Computed values

Q: What does PET-OMat-S (machine-learned potential) give for Hg4 Pb2 S1 Se5 (P3m1)?
A: The volume per atom is 33 Å³/atom.

Q: What does rev-vdW-DF2 give for O1 Sc2 Y2 (P4/mmm) (at p = 8 GPa)?
A: The volume per atom is 19 Å³/atom.

Task: estimate the OFR2 result for AgCu7 (Fm-3m).
Answer: volume per atom 12 Å³/atom

Q: What does DFT-PBEsol give for C2 Co1 O6 Pb1 (R-3m)?
A: The volume per atom is 11 Å³/atom.

Q: What does DFT (LDA) give for Cd1 Mg1 S1 Te1 (R3m)?
A: The volume per atom is 28 Å³/atom.

Task: estimate the PET-MAD-S 1.6 (machine-learned potential) result for Ir2 Mg1 Sn2 (Pmmn).
Answer: volume per atom 19 Å³/atom

Q: What does DFT-PBEsol give for S1 Zn1 (P3m1)?
A: The volume per atom is 19 Å³/atom.
Experiment gives S1 Zn1 (4-layer polytype, P63mc) a volume of 19.81 Å³/atom (diffraction).

Task: estimate the r2SCAN+rVV10 result for Hf1 Nb1 S3 Te1 (P3m1) (+0.75% uniaxial deformation along [1-100]).
Answer: volume per atom 23 Å³/atom

Task: estimate the PET-MAD-S 1.6 (machine-learned potential) result for NaAgC2N2 (R-3m).
Answer: volume per atom 17 Å³/atom
Experiment gives NaAgC2N2 (C2/c) a volume of 17.61 Å³/atom (diffraction).

Task: estimate the optB88-vdW result for PdSi (Pm-3m).
Answer: volume per atom 15 Å³/atom
Measurements on PdSi (Pnma) find a volume of 14.65 Å³/atom (diffraction).

Q: What does DFT-r2SCAN give for Al1 In5 N4 P2 (R3)?
A: The volume per atom is 18 Å³/atom.

Q: What does PET-MAD-S 1.6+D3(BJ) (machine-learned potential) give for Bi2 O9 Si3 (P63/m) (at p = 6 GPa)?
A: The volume per atom is 13 Å³/atom.

Task: estimate the DFT-PBEsol result for Mn2RuAuSb2 (P-4m2).
Answer: volume per atom 19 Å³/atom

Q: What does PET-MAD-S 1.6 (machine-learned potential) give for SrSnS3 (Cmcm)?
A: The volume per atom is 23 Å³/atom.

Q: What does HSE06+D3 give for alpha-CF4 (C2/c) (at p = 4 GPa)?
A: The volume per atom is 10 Å³/atom.
Experimentally, CF4 (C2/c) at ambient pressure has a volume of 13.28 Å³/atom (diffraction).

Task: estimate the PET-MAD-S 1.6 (machine-learned potential) result for As1 Nb1 Sb1 Ta1 (Cm).
Answer: volume per atom 19 Å³/atom